Computed values

[r2SCAN+rVV10] GaSnI2Br [Cmcm, no. 63]: formation energy from the elements = -0.50 eV per atom
[DFT-r2SCAN] InAl11O17 [P6_3/mmc, no. 194]: formation energy from the elements = -3.15 eV per atom
[DFT-r2SCAN] LaAlSi2 [P-3m1, no. 164]: formation energy from the elements = -0.56 eV per atom
[DFT-r2SCAN] Zr4CN [I4_1md, no. 109]: formation energy from the elements = -1.04 eV per atom
[DFT-r2SCAN] AlxMo1−xP (x = 0.75) [F-43m, no. 216], randomly substituted solid solution: formation energy from the elements = -0.44 eV per atom
[r2SCAN+rVV10] β-germanium diselenide [P2_1/c, no. 14]: formation energy from the elements = -0.29 eV per atom [observed: formation enthalpy -102 kJ/mol (by combustion calorimetry in fluorine)]
[DFT-r2SCAN] (YxCa1−x)2Ru2O7 (x = 0.75) [Fd-3m, no. 227], randomly substituted solid solution: formation energy from the elements = -2.35 eV per atom
[DFT-r2SCAN] Ta2B0.5Co0.5 [I4/mcm], random alloy: formation energy from the elements = -0.34 eV per atom
[DFT-r2SCAN] Ag3FeF8 [P1, no. 1]: formation energy from the elements = -1.67 eV per atom
[r2SCAN+rVV10] CuGa6Sb7Te8Cl24 [P-1, no. 2]: formation energy from the elements = -0.96 eV per atom
[DFT-r2SCAN] (BaxSr1−x)2In2O5 (x = 0.25) [Ima2, no. 46], randomly substituted solid solution: formation energy from the elements = -2.35 eV per atom
[r2SCAN+U] Ta2V0.083Ni0.917O6 [P4_2/mnm, no. 136], randomly substituted solid solution: formation energy from the elements = -2.81 eV per atom
[DFT-r2SCAN] Ba2TiO4 [P21/c]: formation energy from the elements = -3.29 eV per atom [observed: formation enthalpy -538 kcal/mol (298 K)]
[DFT-r2SCAN] TaxY1−xB2 (x = 0.5) [P6/mmm, no. 191], randomly substituted solid solution: formation energy from the elements = -0.71 eV per atom
[r2SCAN+rVV10] Tl4ThS4 [C2/m, no. 12]: formation energy from the elements = -1.08 eV per atom
[DFT-r2SCAN] GdGa0.125Sc0.875O3 [Pnma], random alloy: formation energy from the elements = -3.69 eV per atom
[DFT-r2SCAN] (AlxCo1−x)2O3 (x = 0.75) [R-3c, no. 167], randomly substituted solid solution: formation energy from the elements = -2.79 eV per atom
[r2SCAN+U] LaTixSc1−xO3 (x = 0.375) [Pnma, no. 62], randomly substituted solid solution: formation energy from the elements = -3.79 eV per atom
[DFT-r2SCAN] Be0.625Zn0.375SiN2 [Pna21], random alloy: formation energy from the elements = -1.19 eV per atom
[r2SCAN+rVV10] Eu2TeBr2 [R-3m, no. 166]: formation energy from the elements = -2.14 eV per atom
[DFT-r2SCAN] BxGa1−xN (x = 0.923) [F-43m, no. 216], randomly substituted solid solution: formation energy from the elements = -1.16 eV per atom
[r2SCAN+rVV10] PbxRh1−xSe (x = 0.867) [Fm-3m, no. 225], randomly substituted solid solution (remark: The cell didn't keep the structure that is given, since its atoms moved up to 1.2 Å from their sites, so its values are those of a distorted form): formation energy from the elements = -0.54 eV per atom
[r2SCAN+U] NixZn1−xWO4 (x = 0.25) [P2/c, no. 13], randomly substituted solid solution: formation energy from the elements = -2.05 eV per atom
[r2SCAN+rVV10] Pt(Se1−xSx)2 (x = 0.8855) [P-3m1, no. 164], randomly substituted solid solution: formation energy from the elements = -0.44 eV per atom
[DFT-r2SCAN] barium hexafluorostannate [R-3, no. 148]: formation energy from the elements = -3.37 eV per atom
[r2SCAN+rVV10] YTe2 [P4/nmm, no. 129]: formation energy from the elements = -1.38 eV per atom
[DFT-r2SCAN] CaPt2O4 [P4_2/mmc, no. 131]: formation energy from the elements = -1.33 eV per atom
[r2SCAN+rVV10] TlAg2RhCl8 [P2/m, no. 10]: formation energy from the elements = -0.83 eV per atom
[r2SCAN+rVV10] Sb(SO4)2 [P-3m1, no. 164]: formation energy from the elements = -1.23 eV per atom
[r2SCAN+U] VGaO3 [C2/c, no. 15], randomly substituted solid solution: formation energy from the elements = -2.32 eV per atom
[DFT-r2SCAN] Hf2Nb2C3 [C2/m, no. 12]: formation energy from the elements = -0.85 eV per atom
[r2SCAN+rVV10] Rb3Mg2Br7 [Cmmm, no. 65]: formation energy from the elements = -1.84 eV per atom